DFT results

When MgZnSi2N4 [Pc] is calculated with TPSS, the electron effective mass is 0.33 electron masses. We ran LDA on WSTe [#8] (uniaxial [100] strain of -2.4%) (remark: doubtful) and found that its electron effective mass is 0.52 electron masses. We ran PBE on L10 AuCu [P4/mmm] (remark: without LO-TO splitting) and found that its highest zone-center phonon is 185 cm⁻¹. When AlV₄C₃ MAX phase (+4.5% biaxial strain parallel to (0001), zero out-of-plane strain) is calculated with CHGNet 0.3.0 (machine-learned potential), the energy relative to the unstrained cell is 54.13 meV/atom and the mean in-plane stress, positive in tension is 17.07 GPa. When CuGaSSe [Cc] (-2.4% biaxial strain in the (100) plane) is calculated with AM05+U, the electron effective mass is 0.13 electron masses. We ran PBEsol on α-cristobalite SiO₂ (uniaxial [110] strain of -2%) and found that its volume is 13 Å³ per atom. Measurements on unstrained SiO2 (P41212) find a volume of 14.35 Å³/atom (diffraction). When PbZrSr₂O₆ [#99] is calculated with PBE (remark: doubtful: it includes the strain energy of another functional's geometry), the formation energy is -2.4 eV per atom. When AlNb₄N₅ [#12] is calculated with r2SCAN, the shortest distance from Al to its first shell of neighbours is 1.938 Å and the longest distance from Al to its first shell of neighbours is 2.108 Å.